{"compound": "rock salt silver monobromide", "space_group": "Fm-3m", "system": "NaCl-type starting structure", "method": "r2SCAN+D3(BJ)+SOC", "bulk modulus B0 [GPa]": 49, "observed": "bulk modulus 37.77 GPa (isothermal)"}
{"compound": "γ-nickel", "method": "revPBE", "bulk modulus B0 [GPa]": 188, "observed": "bulk modulus 190 GPa (polycrystal, 300 K)"}
{"compound": "ordered Hf0.25Ti0.75Si0.75Ge0.25", "space_group": "Pm", "method": "PET-OMAD-S (machine-learned potential)", "bulk modulus B0 [GPa]": 141}
{"compound": "ordered Si0.5Ge0.5", "space_group": "P-3m1", "method": "GFN1-xTB (tight binding)", "bulk modulus B0 [GPa]": 76}
{"compound": "FePd9", "space_group": "P-6m2", "method": "EAM (force field)", "bulk modulus B0 [GPa]": 186}
{"compound": "cubic gallium(III) antimonide", "method": "GGA-PBEsol", "bulk modulus B0 [GPa]": 52, "observed": "bulk modulus 56.1 GPa (4-coordinated)"}
{"compound": "Al6 As6 B1 P1", "space_group": "Imm2", "method": "PET-MAD-S 1.6 (machine-learned potential)", "bulk modulus B0 [GPa]": 75}
{"compound": "Cs1 K1 S1", "space_group": "F-43m", "method": "r2SCAN+D4", "bulk modulus B0 [GPa]": 17}
{"compound": "NaCl-type lanthanum monoarsenide", "method": "SevenNet-0 (machine-learned potential)", "bulk modulus B0 [GPa]": 63, "observed": "bulk modulus 92 GPa"}
{"compound": "As1 W1", "space_group": "I41md", "method": "GGA-PBE", "bulk modulus B0 [GPa]": 201}
{"compound": "Bi1 Cl1 Cu1 P1", "space_group": "Pmn21", "method": "GGA-PBEsol", "bulk modulus B0 [GPa]": 46}
{"compound": "Co2 Ni1 Rh1", "space_group": "P3m1", "method": "MACE-MPA-0 (machine-learned potential)", "bulk modulus B0 [GPa]": 213}
{"compound": "In2GaN2As", "space_group": "Imm2", "method": "GGA-PBEsol", "bulk modulus B0 [GPa]": 107}
{"compound": "Cd1 Hg4 Te6 Zn1", "space_group": "Cm", "method": "GGA-PBEsol", "bulk modulus B0 [GPa]": 43}
{"compound": "rock salt stannous telluride", "space_group": "Fm-3m", "method": "GGA-PBEsol", "bulk modulus B0 [GPa]": 48, "observed": "bulk modulus 37.8 GPa (isotropic average of measured elastic constants)"}
{"compound": "phosphorus(III) chloride", "space_group": "P63", "method": "r2SCAN+D3(BJ)", "bulk modulus B0 [GPa]": 7}
{"compound": "PbSi4C5", "space_group": "P3m1", "method": "PET-OMAD-S (machine-learned potential)", "bulk modulus B0 [GPa]": 182}
{"compound": "Bi2 Co3 In2", "space_group": "C2/m", "method": "SevenNet-0 (machine-learned potential)", "bulk modulus B0 [GPa]": 95}
{"compound": "F6 Ti1 Tl2", "space_group": "P-3m1", "method": "GGA-PBE", "bulk modulus B0 [GPa]": 23}
{"compound": "TiNbRu2", "space_group": "P4/mmm", "method": "GGA-PBE", "bulk modulus B0 [GPa]": 225}
{"compound": "Hf1 Pt1 Si1", "space_group": "F-43m", "method": "optB88-vdW", "bulk modulus B0 [GPa]": 162}
{"compound": "magnesium metastannate", "space_group": "Pm-3m", "method": "GGA-PBE", "bulk modulus B0 [GPa]": 153}
{"compound": "WC-type niobium(III) nitride", "system": "constrained to the WN lattice", "method": "PET-OMAD-S (machine-learned potential)", "bulk modulus B0 [GPa]": 381, "observed": "unstrained NbN (hexagonal epsilon-NbN, P63/mmc): bulk modulus 373.3 GPa (ceramic, 300 K, ultrasonic interferometry)"}
{"compound": "CuAu-ordered InGaSb2", "space_group": "P-4m2", "method": "GGA-PBEsol", "bulk modulus B0 [GPa]": 47}
{"compound": "Hf1 N5 Nb2 Ta2", "space_group": "R3m", "method": "PET-OMat-S (machine-learned potential)", "bulk modulus B0 [GPa]": 281}
{"compound": "indium mononitride", "space_group": "P63/mmc", "method": "r²SCAN", "bulk modulus B0 [GPa]": 172, "observed": "InN (wurtzite, P63mc): bulk modulus 139 GPa (X-ray)"}
{"compound": "Mg1 S2 Se1 Zn2", "space_group": "Imm2", "method": "GGA-PBEsol", "bulk modulus B0 [GPa]": 67}
{"compound": "ordered CuGa0.5In0.5O2", "space_group": "P-3m1", "method": "MACE-MPA-0 (machine-learned potential)", "bulk modulus B0 [GPa]": 129}
{"compound": "L12 Pt3Zn", "space_group": "Pm-3m", "system": "constrained to the Pt3Ag lattice", "method": "PW91", "bulk modulus B0 [GPa]": 155}
{"compound": "In2MnFeO6", "space_group": "P-6m2", "method": "CHGNet 0.3.0 (machine-learned potential)", "bulk modulus B0 [GPa]": 138}
{"compound": "Al2 Co1 Ni1", "space_group": "P3m1", "method": "EAM (force field)", "remark": "doubtful: it relaxed to a cell whose proportions differ from the given one's by over 8%", "bulk modulus B0 [GPa]": 78}
{"compound": "C2 Hf5 N3", "space_group": "I4/mmm", "method": "PET-OMat-S (machine-learned potential)", "bulk modulus B0 [GPa]": 242}